Computed values

We ran DFT (PBE) on PtPdTe2Se2 (Pm) and found that its density of states within about 0.4 eV of the Fermi level is 0.379 states/eV per atom.
We ran DFT-LDA on the (110) surface of MnAl (P4/mmm) (11.6 Å film) (remark: doubtful: it includes the strain energy of another functional's geometry) and found that its surface energy is 2.3 J/m².
We ran PBE+D3(BJ) on ordered Ta0.5Nb0.5SeTe (P-6m2) (remark: doubtful) and found that its density of states within about 0.4 eV of the Fermi level is 0.800 states/eV per atom.
We ran DFT (PBEsol) on the SrMgSe2 (110) surface (P4/mmm) (11.8 Å thin film) and found that its ionization potential is 4.5 eV.
When a (100) slab of ordered AlP0.6As0.4 (~8 Å thick ({110} of the parent cubic lattice)) is calculated with HSE06 hybrid DFT, the theoretical band gap is 2.0 eV.
When the neutral chromium vacancy in Z-phase NbCrN (calculated in a cell of 24 atoms) is calculated with DFT (PBE), the density of states within about 0.4 eV of the Fermi level is 0.495 states/eV per atom.
We ran DFT (PBE) on the ordered Cd0.5Zn0.5Te (11-20) surface (P3m1) (4.5 Å thin film) and found that its ionization potential is 5.6 eV.
We ran r2SCAN meta-GGA on MoW2O9 (Cmmm) and found that its shear modulus (Hill average) is 119.0 GPa, its Young's modulus (Hill average) is 294.9 GPa and its highest zone-centre vibration of the computed cell is 978.8 cm⁻¹.
We ran WC on the cubic boron nitride (110) surface (5.1 Å thin film) and found that its ionization potential is 6.6 eV.
We ran revPBE on the fcc copper (110) surface (7.6 Å thin film) and found that its surface energy is 1.8 J/m². In the lab, Cu (fcc, Fm-3m) shows a mean surface energy of 1.7 J/m².
We ran DFT (PBE) on a (311)-oriented surface of gold (Au) (Fm-3m) (12.5 Å thin film) and found that its density of states within about 0.2 eV of the Fermi level is 0.306 states/eV per atom.
We ran r2SCAN meta-GGA on a neutral Au vacancy in L12 Au3Ag (Pm-3m) (32-atom cell, Ag-rich) and found that its defect formation energy is 0.5 eV.
When a sheet of NbSnS4 (C2/m) (1 layer) is calculated with PBE+D3(BJ), the mean distance to the nearest neighbour is 2.497 Å, the height between the outermost atoms is 2.917 Å, the lattice constant a is 3.497 Å and the lattice constant b is 6.431 Å.
We ran HSE06@PBE on AsSbI6 (R3) and found that its theoretical band gap is 2.5 eV.
We ran PBE+D4 on a freestanding sheet of boron monophosphide (BP) and found that its ionization potential is 5.3 eV.
When the HfZr2N3 (10-10) surface (P-3m1) (8.3 Å thin film) is calculated with DFT (PBEsol), the mean distance to the nearest neighbour is 2.140 Å, the distance between the film's outermost nuclei is 7.034 Å and the shortest distance between two atoms is 2.020 Å.
When the HfSn (11-20) surface (R-3m) (8.0 Å thin film) is calculated with DFT (PBEsol), the density of states within about 0.2 eV of the Fermi level is 0.521 states/eV per atom.
We ran rev-vdW-DF2 on a freestanding sheet of molybdic anhydride-II (2L) and found that its cleavage energy is 0.3 J/m².
We ran DFT (PBEsol) on the (10-10) surface of ScAl3O6 (P-3m1) (10.9 Å film) and found that its electron affinity is 3.2 eV.
We ran HSE06 hybrid DFT on the Mg6SiSnGe (100) surface (Imm2) (9.2 Å thin film) and found that its ionization potential is 4.0 eV.
When theta-aluminum(III) oxide (C2/m) is calculated with rigid-ion Morse (force field), the volume is 9 Å³ per atom. Measurements on it find a volume of 9.37 Å³/atom (diffraction).
We ran PBEsol+U on the (100) surface of rutile TiO2 (P42/mnm) (11.5 Å film) (remark: doubtful: it includes the strain energy of another functional's geometry) and found that its surface energy is 1.0 J/m². Experimentally, TiO2 (rutile, P42/mnm) has a mean surface energy of 2.2 J/m² (calorimetry).
When the Pb2SnSe3 (100) surface (Immm) (4.3 Å thin film) is calculated with r²SCAN+rVV10 (remark: doubtful: it includes the strain energy of another functional's geometry), the surface energy is 0.3 J/m².
We ran rVV10 on a sheet of TaWS4 (Cm) (3 layers) and found that its density of states within about 0.2 eV of the Fermi level is 0.416 states/eV per atom.